| formula | space group | case | method | result | expt. |
|---|---|---|---|---|---|
| Ba3La4O9 | R32 | - | HSE06 hybrid DFT | computed band gap 4.4 eV | - |
| trigonal Ni₃Co₄Ge₂ | #164 | - | PET-OMat-S (machine-learned potential) | modulus of rigidity (Hill average) 43.89 GPa; Hill-averaged Young's modulus 121.9 GPa; elastic stiffness coefficient c11 312.6 GPa; elastic stiffness coefficient c12 144.0 GPa; elastic stiffness coefficient c13 95.31 GPa; elastic stiffness coefficient c33 354.7 GPa | - |
| monoclinic Co₂Pt₂Al | #12 | - | TASK | net magnetization 0.8 μB per atom | - |
| orthorhombic SO₂ | #41 | at 2 GPa | rev-vdW-DF2 | atomic volume 16 Å3/atom | SO2 (Aea2) at ambient pressure: volume = 18.45 Å³/atom (143 K, diffraction) |
| Hf2TiN2 | R-3m | - | PBEsol+DMFT | largest persistent d-electron local moment in the paramagnet 0.064 μ_B; largest equal-time local magnetic moment of any d shell 1.406 μ_B; mass enhancement m*/m 1.051 | - |
| monoclinic Cs₃KAu₂AsP | #6 | biaxially strained by -2% in the (001) plane | TASK | computed band gap 1.5 eV | - |
| rhombohedral In₅N₄P | #160 | - | HSE06 hybrid DFT | density of states within about 0.2 eV of the Fermi energy 0.059 states/eV per atom | - |
| rhombohedral HgZn₃STe₃ | #160 | - | HSE06 hybrid DFT | average electron effective mass 0.10 mₑ | - |
| tetragonal SrMg₂Bi₂ | #139 | - | GGA-PBEsol | atomic volume 30 Å3/atom | - |
| orthorhombic CN | #58 | - | GGA-PBEsol | computed band gap 3.8 eV | - |
| hexagonal ScIn₃O₆ | #187 | - | SCAN+rVV10 | directionally averaged hole effective mass (harmonic mean) 1.599 mₑ | - |
| tetragonal PtS | #131 | - | HSE06 hybrid DFT | atomic volume 19 Å3/atom | volume = 18.36 Å³/atom (diffraction) |